Computed values

[PBEsol] GaAl3N4 [P-43m], +1.8% shear strain between [001] and [110]: conduction-band effective mass = 0.44 m₀
[HSE06@PBE] Sn3Se4S2, sheet, -1% uniaxial strain in its plane, at right angles to a shortest lattice vector: electron affinity χ = 5.02 eV
[GW (G0W0@LDA)] CdZnS2 [P3m1], -3% biaxial strain in the (11-20) plane: calculated direct band gap = 2.555 eV
[PET-OMAD-S (machine-learned potential)] VMo2TaC4 [R3m]: formation energy per atom = -0.26 eV atom⁻¹
[PBEsol] CuTl5Se8 [P-42m]: atomic volume = 28.3 Å^3/atom
[PBE] Cu5NiSn2 [Pmm2], -1.6% uniaxial strain along [010]: density of electronic states g(E) within roughly 0.2 eV on either side of the Fermi level = 0.344 states/eV per atom, strain energy = 1.784 meV/atom, tension-positive uniaxial stress = -2.555 GPa
[HSE06@PBE] SnSi5Ge6 [Pm], +0.8% uniaxial strain along [100]: calculated E_gap = 0.80 eV
[r2SCAN] BiBPAs [R3m]: formation energy per atom = 0.31 eV atom⁻¹
[rSCAN] NaGe3 [Pm-3m]: atomic volume = 19.2 Å^3/atom
[PBE] SnGe [P63mc]: total energy with respect to the Cm structure = -32.46 meV/atom
[PBEsol] WMoN2 [Cc], -3% biaxial strain in the (001) plane: density of electronic states g(E) within roughly 0.4 eV on either side of the Fermi level = 0.442 states/eV per atom, strain energy = 37.59 meV/atom, mean biaxial stress (tension positive) = -20.14 GPa
[PBE] WZ InP: atomic volume = 26.4 Å^3/atom [experiment: InP (F-43m): volume = 25.41 Å³/atom (diffraction)]